Task: estimate the DFT-HSE06 result for Cl4CsK2Tl [P2/m, no. 10].
Answer: volume 35.4 Å³/atom

Task: estimate the DFT-PBEsol result for rock-salt TaC [Fm-3m] (+0.8% biaxial strain in the (110) plane).
Answer: volume 11.1 Å³/atom
In the lab, unstrained TaC (Fm-3m) shows a volume of 11.04 Å³/atom (diffraction).

Q: What does mBEEF give for cubic AlN [F-43m, no. 216] (-1.5% biaxial strain in the (001) plane)?
A: The volume is 10.2 Å³/atom.
Experimentally, unstrained AlN (P63mc) has a volume of 10.43 Å³/atom (diffraction).

Task: estimate the WC result for ordered BeSn0.5Ge0.5As2 [I-4, no. 82].
Answer: volume 20.9 Å³/atom

Task: estimate the PBEsol+D3(BJ) result for wurtzite InSb.
Answer: volume 33.5 Å³/atom
When InSb (F-43m) is measured, the volume is 33.98 Å³/atom (diffraction).

Task: estimate the DFT-PBEsol result for CsFrIn2S4 [C2, no. 5].
Answer: volume 34.6 Å³/atom

Task: estimate the DFT-PBEsol result for AuInZr [P63mc, no. 186].
Answer: volume 20.4 Å³/atom

Task: estimate the MACE-MPA-0 (machine-learned potential) result for InIrS [Pmn21, no. 31] (remark: doubtful: it relaxed to a cell whose proportions differ from the given one's by over 8%).
Answer: volume 19.1 Å³/atom

Task: estimate the r2SCAN+SOC result for CdPb4S3Se2 [I4mm, no. 107].
Answer: volume 26.6 Å³/atom

Task: estimate the DFT-HSE06 result for Al8NiPt3 [Pm-3m, no. 221].
Answer: volume 16.6 Å³/atom

Task: estimate the DFT-HSE06 result for Cd3Hg2Zn3S8 [P3m1] (at 4.5 GPa).
Answer: volume 22.1 Å³/atom

Q: What does DFT-r2SCAN give for Br3ClKOV [P1, no. 1] (+0.75% biaxial strain in the (001) plane)?
A: The volume is 27.3 Å³/atom.

Q: What does DFT-r2SCAN give for Ca4H6BrCl [C2/m]?
A: The volume is 14.5 Å³/atom.

Q: What does N12 give for Cl4Cs2Yb [I4/mmm, no. 139]?
A: The volume is 34.7 Å³/atom.

Q: What does DFT-HSE06 give for CrTa4 [R-3m, no. 166]?
A: The volume is 16.8 Å³/atom.

Task: estimate the DFT-HSE06 result for ordered In0.4Ga0.6As0.4Sb0.6 [R3m, no. 160].
Answer: volume 28.9 Å³/atom

Q: What does LAK give for Sc2IrAg [Fm-3m]?
A: The volume is 18.7 Å³/atom.

Task: estimate the GAM result for CoSi2Zr2 [C2/m, no. 12] (-2% uniaxial strain along [100]).
Answer: volume 15.1 Å³/atom

Task: estimate the DFT-r2SCAN result for GaHS [P-6m2, no. 187].
Answer: volume 12.0 Å³/atom

Task: estimate the MACE-MPA-0 (machine-learned potential) result for Ti3TaIn2 [P4/mmm] (at 10 GPa).
Answer: volume 17.5 Å³/atom

Task: estimate the DFT-PBEsol result for In2BiSe [R-3m].
Answer: volume 27.1 Å³/atom

Q: What does HSE12s give for TiVC [I-42d]?
A: The volume is 11.6 Å³/atom.

Q: What does rev-vdW-DF2 give for Cu2CdGeTe4 [I-42m]?
A: The volume is 29.0 Å³/atom.

Task: estimate the r2SCAN+D4 result for BaHIO [P63mc, no. 186] (at 1.5 GPa).
Answer: volume 25.0 Å³/atom